Compound, Space group, System, experiment, Theory, Remark, Result
InZrTi, "P6_3/mmc, no. 194", -, -, PBEsol, -, bulk elastic modulus 111 GPa
Au2MoTi5, "P-4m2, no. 115", -, -, PBEsol, -, atomic volume 15.9 A^3/atom
GaZrSc2, "Pmm2, no. 25", -, -, HISS, -, calculated band gap Eg 0.00 eV
AlZnIr2, "Fm-3m, no. 225", -, -, OFR2, -, atomic volume 13.4 A^3/atom
CdMg3Ca2Sb4, "Cm, no. 8", -, -, PBEsol, -, polycrystalline P-wave velocity 4.184 km/s; transverse elastic wave velocity in the polycrystal 2.428 km/s; θD from the mean sound velocity 264.7 K
Co2VTiSb2, "P-4m2, no. 115", -, -, r2SCAN, -, wavenumber of the lowest-lying optical phonon at the Brillouin zone centre (negative if imaginary) 94.03 1/cm
CdAs2, "I4_122, no. 98", -0.75% uniaxial strain parallel to [110], -, PBEsol, -, atomic volume 24.5 A^3/atom
CaRbSbI6, "P312, no. 149", -, -, PBEsol, -, atomic volume 46.8 A^3/atom
GeC, "R-3m, no. 166", "-1.5% (0001) biaxial strain, out-of-plane dimension fixed", -, r2SCAN, -, E(ε) − E(0) 8.615 meV atom⁻¹; ⟨σ∥⟩ (tension positive) -7.542 GPa
MgCa5, "P-62m, no. 189", -, -, PBEsol, -, "polarization-averaged intraband plasma energy 1.567 eV; ab-plane unscreened plasma frequency 1.706 eV; unscreened plasma frequency along c 1.242 eV; mean ρ0 × λ over crystal directions 57.40 10⁻¹⁶ Ω m²; basal-plane ρλ 51.80 10⁻¹⁶ Ω m²; bulk resistivity × MFP, c direction 73.23 10⁻¹⁶ Ω m²"
InBiS3, "Cmc2_1, no. 36", -, "InBiS3 (Pnma): band gap = 1.3 eV (film, 500 nm, optical absorption)", HSE06+D3(BJ), -, calculated band gap Eg 2.29 eV
Ca2CuO3, Immm, -1% uniaxial strain along [100], unstrained Ca2CuO3 (Immm): band gap = 1.7 eV (electron spectroscopy), MS2, -, calculated band gap Eg 0.00 eV
CN, "Pnnm, no. 58", +1% uniaxial strain parallel to [010], -, PBEsol, -, atomic volume 6.2 A^3/atom
AlZr2C, "R-3m, no. 166", -, -, HSE06, -, wavenumber of the lowest-lying optical phonon at the Brillouin zone centre (negative if imaginary) 176.4 1/cm
Sn2Ag2Ni, "P-6m2, no. 187", -, -, MS2, doubtful: it includes the strain energy of another functional's geometry, E_form -0.10 eV per atom
CdMg3SeTe3, Amm2, -, -, r2SCAN, -, average electron effective mass 0.18 m_e
HgCd2Te3, "P3m1, no. 156", -, -, sX-LDA, -, calculated Eg (direct) 0.573 eV
AlAgSr2, "Fm-3m, no. 225", -, -, MACE-MPA-0 (machine-learned potential), without LO-TO splitting, ω_max(Γ) 148 1/cm
HfSeH2, "Pmn2_1, no. 31", "+2% strain along [100], no Poisson relaxation", -, HSE06, -, calculated band gap Eg 0.62 eV
InZnAg2, "R3m, no. 160", -, -, HSEsol, -, DOS within ~0.2 eV of EF 0.251 states/eV per atom; avg. Fermi velocity vF 13.01 10⁵ m/s
CsBrF, "I4/mmm, no. 139", -, -, DD-r2SCANH, -, calculated Eg (direct) 5.854 eV
CdCu2SiO4, "C2/m, no. 12", constrained to the Cu2ZnSiO4 lattice, -, PBE0, -, calculated Eg (direct) 3.743 eV
AlNi2, "Cmc2_1, no. 36", -, -, optB86b-vdW, -, atomic volume 11.8 A^3/atom
BiPd4Ni, "C2/m, no. 12", -, -, MACE-MPA-0 (machine-learned potential), -, atomic volume 16.1 A^3/atom
InHf4GeN2, "P-6m2, no. 187", constrained to the Hf4InSnN2 lattice, -, PBEsol, -, resistivity ρ at 300 K 28.7 μΩ-cm
Nb2Ta2AsN3, "Pmm2, no. 25", (001) plane strained biaxially by -0.8%, -, PBEsol, -, DOS within ~0.2 eV of EF 0.150 states/eV per atom; E(ε) − E(0) 2.926 meV atom⁻¹; ⟨σ∥⟩ (tension positive) -4.748 GPa
CaBaN12, "Pm, no. 6", -, -, r2SCAN, -, a-axis lattice constant 5.420 Å; lattice parameter b 4.048 Å; unit-cell edge length c 9.480 Å; mass per unit volume 2.807 g/cm^3; average distance from each atom to its closest neighbor 1.378 Å; interaxial angle β in the conventional cell 100.7 deg
Hg2SbI2, "P-1, no. 2", -, -, LDA, -, E_form -0.40 eV per atom
CaCoPtO6, P312, on the lattice of CaIrPtO6, -, optB88-vdW, -, DOS within ~0.2 eV of EF 0.625 states/eV per atom; spin polarization ratio near the Fermi energy -60.98 %; maximum site-projected spin moment 0.966 Bohr magnetons
AuSr2Sb, "Amm2, no. 38", -, -, PET-OMAD-S (machine-learned potential), -, atomic volume 30.7 A^3/atom
SrI2, "R-3m, no. 166", -, SrI2 (Pbca): cohesive energy = 3.23 eV per atom (heats of formation), AFQMC, -, cohesive energy Ec 3.436 eV per atom
MgZn3Se4, R3m, -, -, HSE06, -, atomic volume 23.9 A^3/atom